- 1T-NbSe2, two-dimensional (2D) nanosheet, 3L: LDA workfunction 5.27 eV; vs observed: NbSe2 (P63/mmc): work function 5.9 eV
- CoCuSi2, (010) film, about 11 Å thick (on the ordered crystal's own axes), with Li for the outermost Cu: rev-vdW-DF2 electronic DOS in a window of about ±0.2 eV centered on the Fermi energy 0.409 states/eV per atom
- HfZrSSe3 (Pm), two-dimensional (2D) nanosheet, 2L: PBE+D3(BJ) CBM depth below vacuum 5.20 eV
- Cd8ZnHg3S2Se10 (P1): Stillinger-Weber (force field) bulk modulus B 56 GPa